Computed values

According to DFT-HSE06, F4K2O2Te in I4/m, No. 87 has a formation energy of -2.13 eV/atom.
At the SCAN level, CrPt2In in P4/mmm (+2.4% biaxial strain in the (001) plane) shows a largest spin moment on one atom of 3.748 μB.
At the OFR2 level, Al2Co4TaW in P4/mmm, No. 123 (remark: doubtful) shows a volume of 12.6 Å³/atom.
At the SCAN level, As2Ba3BiNa3 in P-62m, No. 189 (remark: doubtful: it includes the strain energy of another functional's geometry) shows a formation energy of -0.97 eV/atom.
According to DFT-HSE06, Cs4CdAs2 in R-3m has a formation energy of -0.47 eV/atom.
At the DFT-r2SCAN level, AsGa3S2Se in Cm, No. 8 shows an electron effective mass of 0.37 m_e.
According to DFT (LDA), Al4Co3Pt in Pmmm, No. 47 (using the Ru3PtAl4 cell parameters) has a calculated band gap of 0.00 eV.
According to DFT-PBEsol, B12Ta in Fm-3m, No. 225 has a bulk modulus of 251 GPa.
According to TPSS, Cu5MoNb6 in Immm, No. 71 has a density of states within about 0.4 eV of the Fermi level of 0.779 states/eV per atom.
At the r²SCAN+SOC level, W2Ru5 in R-3m (-1.2% biaxial strain in the (0001) plane) shows a calculated band gap of 0.00 eV.
According to MS2, HfO4V in C2/m, No. 12 has a magnetic moment of 0.17 μB/atom.
At the DFT-PBEsol level, AsBrCl2Hg3 in Pm, No. 6 shows a formation energy of -0.41 eV/atom.
At the DFT-HSE06 level, AgCdGaTe2Se in Cc (+3% biaxial strain in the (100) plane) shows a volume of 31.4 Å³/atom.
According to DFT-PBEsol, In2Ga5N6Sb in R3m has a density of states within about 0.4 eV of the Fermi level of 0.097 states/eV per atom.
At the r²SCAN+rVV10 level, S in I4/mmm, No. 139 (external pressure of 3 GPa) shows a density of states within about 0.2 eV of the Fermi level of 0.291 states/eV per atom and a mean Fermi velocity of 9.747 10⁵ m/s.
According to DFT-HSE06, CuGa2Zn in Cmcm, No. 63 (ε_biax = -3% in the (010) plane, all other strains zero) has a calculated band gap of 0.00 eV.
According to HSE12s, NiCo3Ge3Si in R3 (-1.6% biaxial strain in the (10-10) plane) has a calculated band gap of 0.00 eV.
According to rev-vdW-DF2, Br4OTe in I4/m, No. 87 has a formation energy of -0.46 eV/atom.
At the mBEEF level, AgAs3Ge2 in Imm2, No. 44 shows a density of states within about 0.2 eV of the Fermi level of 0.131 states/eV per atom.
According to DFT-PBEsol, Ge3Ni2PtSi3 in Amm2, No. 38 has a density of states within about 0.2 eV of the Fermi level of 0.394 states/eV per atom.
At the PET-OMAD-S (machine-learned potential) level, CGePb in I-4m2, No. 119 shows a volume of 19.5 Å³/atom.
According to r²SCAN+D3(BJ), C12H4I4O2S4 in P-1, No. 2 (external pressure of 1.5 GPa) has a lattice constant a of 6.707 Å, a lattice constant b of 7.228 Å, a lattice constant c of 9.560 Å, a density of 3.366 g/cm³, a mean distance to the nearest neighbour of 1.424 Å and a shortest distance from H to its first shell of neighbours of 1.078 Å. In experiments on C12H4I4O2S4 (P-1), a = 7.1, b = 7.729, c = 9.751 Å (single crystal, 300 K, synchrotron single-crystal X-ray diffraction, on the paper's own axes).
According to N12, CuMnNaSe2 in Cm, No. 8 has a magnetic moment of 0.00 μB/atom.
According to CHGNet 0.3.0 (machine-learned potential), anti-CdI2-type OTi2 in P-3m1, No. 164 (uniaxial strain ∥ [1-100]: -3%) has a volume of 12.5 Å³/atom.